Computed values

At the DFT-LDA level, CdHgTe3Zn (P3m1, #156) shows a volume of 31.2 Å³/atom.

At the PET-OMat-S (machine-learned potential) level, C2SiTi (P-4m2, #115) (+2% biaxial strain in the (110) plane) shows a volume of 12.1 Å³/atom.

According to DFT-LDA, zinc-blende gallium(III) antimonide (F-43m, #216) has a volume of 28.1 Å³/atom.

At the DFT (PBEsol) level, hcp Y (P63/mmc) shows a volume of 31.2 Å³/atom. Measurements on Y (P63/mmc) find a volume of 33.79 Å³/atom (diffraction).

At the SevenNet-0 (machine-learned potential) level, L12 GeNi3 (Pm-3m, #221) shows a volume of 11.3 Å³/atom.

At the PET-OMAD-S (machine-learned potential) level, AlGaSb2 (R-3m, #166) shows a volume of 23.2 Å³/atom.

According to rigid-ion Morse (force field), B3 zinc monoxide (at 6 GPa) has a volume of 11.2 Å³/atom. Experiment gives ZnO (P63mc) at ambient pressure a volume of 11.90 Å³/atom (298 K, diffraction).

According to PBE+D3, calcium magnesium dioxide (P4/mmm, #123) has a volume of 12.1 Å³/atom.

At the PET-OMAD-S (machine-learned potential) level, YZn5 (P6/mmm, #191) shows a volume of 16.2 Å³/atom. As measured, it has a volume of 17.00 Å³/atom (diffraction).

At the r2SCAN meta-GGA level, NiCl (Fm-3m) shows a volume of 15.1 Å³/atom.

According to DFT (PBEsol), C4Ta2TiV (P4/mmm, #123) has a volume of 10.2 Å³/atom.

At the SCAN level, cubic Ca3Cl3P shows a volume of 26.0 Å³/atom. When Ca3Cl3P (Pm-3m) is measured, the volume is 26.22 Å³/atom (diffraction).

At the PBEsol+SOC level, CInMg3 (Pm-3m, #221) shows a volume of 17.7 Å³/atom.

According to EAM (force field), Pt2Al3 (P-3m1) has a volume of 16.4 Å³/atom.

At the GFN1-xTB (tight binding) level, titanium (P6/mmm, #191) (at 3 GPa) shows a volume of 17.8 Å³/atom. Measurements on Ti (P63/mmc) at ambient pressure find a volume of 17.66 Å³/atom (diffraction).

At the DFT (PBEsol) level, AlCoCuTa (P4mm, #99) shows a volume of 13.0 Å³/atom.

According to r2SCAN meta-GGA, Al3Rh (Pm-3m, #221) has a volume of 14.2 Å³/atom.

According to DFT (PBE), sphalerite-type cadmium(II) telluride (+1.2% biaxial strain in the (001) plane) has a volume of 36.8 Å³/atom. Experiment gives unstrained CdTe (F-43m) a volume of 34.01 Å³/atom (diffraction).

At the DFT (PBEsol) level, GaInN2 (P3m1, #156) shows a volume of 13.4 Å³/atom.

At the non-SCC DFTB (tight binding) level, w-BN (P63mc) (-3.6% biaxial strain in the (10-10) plane) shows a volume of 6.0 Å³/atom. As measured, unstrained BN (F-43m) has a volume of 5.91 Å³/atom (diffraction).

According to DFT (PBE), B2NP (Pmc21) has a volume of 8.7 Å³/atom.

At the WC level, AlRhRuTa (P4mm, #99) shows a volume of 14.5 Å³/atom.

According to WC, CsRbO6Br2 (R3m) has a volume of 17.8 Å³/atom.

According to DFT (PBEsol), Al3InP4 (R3m, #160) has a volume of 21.6 Å³/atom.

According to PET-OMat-S (machine-learned potential), B1 lithium chloride (+1.2% biaxial strain in the (001) plane) has a volume of 17.2 Å³/atom. Experimentally, unstrained LiCl (Fm-3m) has a volume of 17.00 Å³/atom (diffraction).

At the PET-OMAD-S (machine-learned potential) level, BiNPb3 (Pm-3m, #221) shows a volume of 25.6 Å³/atom.

At the PET-OMat-S (machine-learned potential) level, hexagonal LaCl3 (P63/m) (-3% biaxial strain in the (0001) plane) shows a volume of 26.4 Å³/atom.

At the PET-OMAD-S (machine-learned potential) level, CdHgS2 (P-4m2) shows a volume of 25.0 Å³/atom.

At the r2SCAN meta-GGA level, In (I4/mmm) shows a volume of 26.3 Å³/atom. Measurements on it find a volume of 25.49 Å³/atom (diffraction).

According to SCAN, cubic BAs (F-43m) has a volume of 13.6 Å³/atom. As measured, it has a volume of 13.63 Å³/atom (diffraction).

According to MS2, diamond-cubic germanium (Fd-3m, #227) (at 1.5 GPa) has a volume of 22.4 Å³/atom. When Ge (Fd-3m) at ambient pressure is measured, the volume is 22.63 Å³/atom (298 K, diffraction).

At the r2SCAN meta-GGA level, Al2NiRu (P4/mmm, #123) shows a volume of 12.6 Å³/atom.